First-principles data

crystal	space group	case	method	result	measured
PbSiO3	Pm-3m	+1.6% biaxial strain in the (111) plane	DFT-PBE	electron effective mass m* 0.26 mₑ	-
cubic TiSiO4 (titanium orthosilicate)	F-43m	at p = 1.5 GPa	DFT-PBE	relative permittivity ε_r (electronic contribution, averaged over directions) 2.574; mean long-wavelength refractive index 1.604; optical anisotropy Δn (n_e − n_o) 0.000	-
hexagonal molybdenum monophosphide	-	at p = 2.5 GPa	DFT (LDA)	volume per atom 13.8 Å³/atom	MoP (P-6m2) at ambient pressure: volume 14.35 Å³/atom (diffraction)
cubic Ag2O	Pn-3m	-0.5% biaxial strain in the (001) plane	DFT-PBEsol	strain-induced change in total energy -0.007 meV per atom; average of the two in-plane principal stresses (tension taken as positive) -0.011 GPa	-
orthorhombic MgZnGeO4	Imma	[100] axis strained uniaxially by -1%	MACE-MPA-0 (machine-learned potential)	strain-induced change in total energy 0.668 meV per atom; uniaxial tensile stress (negative in compression) -1.958 GPa	-
rhombohedral Sc2InGaO6	R3	-	HSEsol	computed E_gap 4.88 eV	-
monoclinic In2Al2S3Se	Pm	biaxially strained by -1.5% in the (010) plane	GW (G₀W₀@PBE)	computed E_g^dir 2.361 eV	-
titanium(IV) oxide(B)	C2/m	[010] axis strained uniaxially by +2%	GFN1-xTB (tight binding)	volume per atom 10.7 Å³/atom	unstrained TiO2 (P42/mnm): volume 10.41 Å³/atom (diffraction)